When MgBeZn2Se4 (I-42m) is calculated with GGA-PBEsol, the mean atomic volume is 21.7 Å³ per atom. When α′-Ag3In (Pm-3m) (-1.2% uniaxial strain along [110]) is calculated with vdW-DF2, the mean atomic volume is 21.7 Å³ per atom. Experimentally, unstrained Ag3In (Pm-3m) has a volume of 17.79 Å³/atom (diffraction). When Be5Fe (F-43m) (uniaxially strained by -1.5% along [001]) is calculated with GGA-PBEsol, the mean atomic volume is 8.0 Å³ per atom. We ran GGA-PBEsol on AgIn2AsS4 (Pmn21) and found that its mean atomic volume is 23.4 Å³ per atom. We ran r2SCAN meta-GGA on NaAgBaFeV2O8 (P3m1) and found that its mean atomic volume is 12.9 Å³ per atom. We ran DFT-LDA on LaCo (P63/mmc) ((0001) biaxial strain, ε = -1%) (remark: doubtful) and found that its mean atomic volume is 20.5 Å³ per atom. We ran GFN1-xTB (tight binding) on NiAs-type beryllium selenide (at 8 GPa) and found that its mean atomic volume is 14.1 Å³ per atom. We ran Stillinger-Weber (force field) on Cd3Hg2S3Te2 (I-4m2) (uniaxially strained by +1.2% along [001]) and found that its mean atomic volume is 28.3 Å³ per atom. When As2SbTe3 (P-3m1) is calculated with rev-vdW-DF2, the mean atomic volume is 28.5 Å³ per atom. We ran HSE06 hybrid DFT on MnAg5 (Cmmm) and found that its mean atomic volume is 17.6 Å³ per atom. When BaNiO2 (Cmcm) ((100) biaxial strain, ε = +2.4%) is calculated with r2SCAN meta-GGA, the mean atomic volume is 16.2 Å³ per atom. Experimentally, unstrained BaNiO2 (Cmcm) has a volume of 15.66 Å³/atom (diffraction). When Rh4CuZnGa2 (P4/mmm) (67% unlike-species pairs, P4/mmm ordering) is calculated with GGA-PBEsol, the mean atomic volume is 13.2 Å³ per atom. We ran r2SCAN meta-GGA on La4BiSe2S (Fmmm) and found that its mean atomic volume is 29.9 Å³ per atom. When Pb2Te5 (C2/m) is calculated with WC (remark: doubtful: it relaxed to a cell whose proportions differ from the given one's by over 8%), the mean atomic volume is 32.8 Å³ per atom. When ZnHg4SeTe4 (Imm2) is calculated with DFT-LDA, the mean atomic volume is 30.4 Å³ per atom. We ran rVV10 on carbon disulfide (Pbcn) and found that its mean atomic volume is 25.1 Å³ per atom. We ran r2SCAN meta-GGA on Au4In3Sn3 (P3m1) and found that its mean atomic volume is 23.7 Å³ per atom. When Sc2RuCu (Fm-3m) is calculated with GGA-PBEsol, the mean atomic volume is 16.1 Å³ per atom. When Sc3YN2 (P63/mmc) (at 8 GPa) is calculated with GGA-PBEsol, the mean atomic volume is 15.2 Å³ per atom. When PbBi3O7 (C2221) is calculated with r2SCAN meta-GGA, the mean atomic volume is 15.3 Å³ per atom. We ran SCAN on GeSnSTe (P4/mmm) (at 2 GPa) and found that its mean atomic volume is 25.1 Å³ per atom. When Nb6AlSnC2 (Fm-3m) is calculated with SOGGA, the mean atomic volume is 15.7 Å³ per atom. We ran PET-OMat-S (machine-learned potential) on bcc Fe (Im-3m) and found that its mean atomic volume is 11.4 Å³ per atom. Experiment gives it a volume of 11.78 Å³/atom (298 K, diffraction). We ran r2SCAN-L on ordered Rb0.5K2.5P (P3m1) and found that its mean atomic volume is 35.4 Å³ per atom.